Simulation summary

PBEsol run on CdHg5S2Te4 (P3m1, trigonal) finished: a-axis length = 4.458 angstrom, c-axis length = 21.87 angstrom, ρ_calc = 7.454 g/cm3, average nearest-neighbor distance = 2.697 angstrom
r2SCAN run on Ru3Pt (Imm2, orthorhombic) finished: a-axis length = 2.726 angstrom, b-axis lattice constant = 8.657 angstrom, c-axis length = 4.721 angstrom, ρ_calc = 14.86 g/cm3, average nearest-neighbor distance = 2.651 angstrom, shortest Ru–neighbor distance in the first coordination shell = 2.648 angstrom
PBE run on W2NiC2 (P4/mbm, tetragonal) finished: a-axis length = 5.980 angstrom, c-axis length = 2.877 angstrom
r2SCAN run on Nb2NiBi (P21/m, monoclinic), under biaxial strain of +0.5% in the (010) plane finished: a-axis length = 6.072 angstrom, b-axis lattice constant = 3.676 angstrom, c-axis length = 6.873 angstrom, ρ_calc = 10.25 g/cm3, average nearest-neighbor distance = 2.605 angstrom, shortest Ni–neighbor distance in the first coordination shell = 2.575 angstrom
PBEsol run on Ta5Mn4Co (P4/mmm, tetragonal) finished: a-axis length = 3.027 angstrom, c-axis length = 15.15 angstrom, ρ_calc = 14.15 g/cm3, average nearest-neighbor distance = 2.616 angstrom
r2SCAN run on UIrGa5 (P4/mmm) finished: a-axis length = 4.311 angstrom, c-axis length = 6.676 angstrom, ρ_calc = 10.43 g/cm3, average nearest-neighbor distance = 2.654 angstrom, shortest U–neighbor distance in the first coordination shell = 2.933 angstrom, maximum first-shell bond length around uranium = 3.338 angstrom [experiment: a = 4.317, c = 6.745 Å (HoCoGa5 type, diffraction)]
r2SCAN run on Sc5GeTe4 (I4/m, tetragonal) finished: a-axis length = 9.249 angstrom, c-axis length = 5.802 angstrom, ρ_calc = 5.405 g/cm3, average nearest-neighbor distance = 2.780 angstrom, shortest Sc–neighbor distance in the first coordination shell = 2.644 angstrom, maximum first-shell bond length around scandium = 3.129 angstrom
r2SCAN run on SrCd6ZnAg3 (Amm2, orthorhombic), external pressure of 6 GPa finished: a-axis length = 4.455 angstrom, b-axis lattice constant = 7.740 angstrom, c-axis length = 12.97 angstrom, ρ_calc = 8.547 g/cm3, average nearest-neighbor distance = 2.741 angstrom, shortest Cd–neighbor distance in the first coordination shell = 2.648 angstrom
r2SCAN+D3(BJ) run on TiNb3S8 (P-3m1), -3% biaxial strain in the (0001) plane finished: a-axis length = 6.541 angstrom, c-axis length = 5.920 angstrom, ρ_calc = 4.414 g/cm3, average nearest-neighbor distance = 2.423 angstrom, shortest Ti–neighbor distance in the first coordination shell = 2.406 angstrom, maximum first-shell bond length around titanium = 2.406 angstrom
HSE06 run on PbS (Amm2), +1% biaxial strain in the (001) plane finished: a-axis length = 4.158 angstrom, b-axis lattice constant = 11.29 angstrom, c-axis length = 8.527 angstrom, ρ_calc = 5.957 g/cm3, average nearest-neighbor distance = 2.742 angstrom, shortest Pb–neighbor distance in the first coordination shell = 2.734 angstrom [experiment: unstrained PbS (Fm-3m): density = 7.61 g/cm³ (298 K)]
HSE06 run on CsRbHgTe (F-43m, cubic) finished: a-axis length = 8.906 angstrom, ρ_calc = 5.140 g/cm3, average nearest-neighbor distance = 3.856 angstrom
r2SCAN+rVV10 run on AlBNSb (P3m1, trigonal) finished: a-axis length = 3.241 angstrom, c-axis length = 19.59 angstrom, ρ_calc = 4.851 g/cm3, average nearest-neighbor distance = 1.986 angstrom, shortest B–neighbor distance in the first coordination shell = 1.461 angstrom, maximum first-shell bond length around boron = 2.183 angstrom
r2SCAN run on BeCu4S5 (R3m, rhombohedral), under biaxial strain of -1% in the (11-20) plane finished: a-axis length = 3.559 angstrom, c-axis length = 44.69 angstrom, ρ_calc = 4.258 g/cm3, average nearest-neighbor distance = 2.185 angstrom, shortest S–neighbor distance in the first coordination shell = 2.107 angstrom, maximum first-shell bond length around sulfur = 2.276 angstrom
r2SCAN run on FeCoNi2B4 (Pm, monoclinic), under uniaxial strain of +1.5% in the [100] direction finished: a-axis length = 3.949 angstrom, b-axis lattice constant = 2.976 angstrom, c-axis length = 5.298 angstrom, ρ_calc = 7.346 g/cm3, average nearest-neighbor distance = 1.950 angstrom, shortest Co–neighbor distance in the first coordination shell = 2.100 angstrom
r2SCAN+rVV10 run on SnSi4C (P3m1, trigonal), under biaxial strain of -3% in the (0001) plane finished: a-axis length = 3.302 angstrom, c-axis length = 21.88 angstrom, ρ_calc = 3.908 g/cm3, average nearest-neighbor distance = 2.159 angstrom, shortest Sn–neighbor distance in the first coordination shell = 2.345 angstrom, maximum first-shell bond length around tin = 2.645 angstrom
PBEsol run on IrPt4Ag3 (P3m1, trigonal), under biaxial strain of +1.5% in the (0001) plane finished: a-axis length = 2.797 angstrom, c-axis length = 18.49 angstrom, ρ_calc = 17.18 g/cm3, average nearest-neighbor distance = 2.774 angstrom, shortest Ag–neighbor distance in the first coordination shell = 2.797 angstrom, maximum first-shell bond length around silver = 2.881 angstrom
r2SCAN run on Pd2Ni2GeSi (P4mm, tetragonal) finished: a-axis length = 3.569 angstrom, c-axis length = 6.145 angstrom, ρ_calc = 9.140 g/cm3, average nearest-neighbor distance = 2.344 angstrom
r2SCAN run on ZrIr2Co (P4/mmm, tetragonal) finished: a-axis length = 3.897 angstrom, c-axis length = 3.848 angstrom, ρ_calc = 15.19 g/cm3, average nearest-neighbor distance = 2.738 angstrom, shortest Zr–neighbor distance in the first coordination shell = 2.738 angstrom, maximum first-shell bond length around zirconium = 2.755 angstrom
r2SCAN run on Cu4As6N12O (I-43m), at 12 GPa finished: a-axis length = 8.176 angstrom, ρ_calc = 5.395 g/cm3, average nearest-neighbor distance = 1.800 angstrom, shortest N–neighbor distance in the first coordination shell = 1.763 angstrom, maximum first-shell bond length around nitrogen = 1.964 angstrom, volumetric strain = -7.441 %
r2SCAN run on Ti6RhCu (I4/mmm, tetragonal) finished: a-axis length = 4.285 angstrom, c-axis length = 13.73 angstrom, ρ_calc = 5.975 g/cm3, average nearest-neighbor distance = 2.708 angstrom
HSE06+D3 run on C4H2N4S4 (C2/c), at 6 GPa finished: a-axis length = 8.873 angstrom, b-axis lattice constant = 4.476 angstrom, c-axis length = 16.62 angstrom, ρ_calc = 2.397 g/cm3, average nearest-neighbor distance = 1.355 angstrom, shortest H–neighbor distance in the first coordination shell = 1.080 angstrom [experiment: C4H2N4S4 (C2/c): a = 9.706, b = 4.898, c = 18.008 Å (single crystal, 291 K, single-crystal X-ray diffraction, on the paper's own axes)]
r2SCAN run on Hg4Se3Te (R3m, rhombohedral), under biaxial strain of +1% in the (0001) plane finished: a-axis length = 4.494 angstrom, c-axis length = 43.21 angstrom, ρ_calc = 7.693 g/cm3, average nearest-neighbor distance = 2.704 angstrom, shortest Hg–neighbor distance in the first coordination shell = 2.670 angstrom, maximum first-shell bond length around mercury = 2.846 angstrom
rVV10 run on ErSeBr (Pmmn, orthorhombic) (remark: not the ground state) finished: a-axis length = 4.151 angstrom, b-axis lattice constant = 5.658 angstrom, c-axis length = 7.823 angstrom, ρ_calc = 5.895 g/cm3, average nearest-neighbor distance = 2.827 angstrom
r2SCAN+D3(BJ) run on C6H6N2O2Te (P-1), at 1.5 GPa finished: a-axis length = 4.790 angstrom, b-axis lattice constant = 5.784 angstrom, c-axis length = 12.90 angstrom, ρ_calc = 2.512 g/cm3, average nearest-neighbor distance = 1.183 angstrom, shortest C–neighbor distance in the first coordination shell = 1.079 angstrom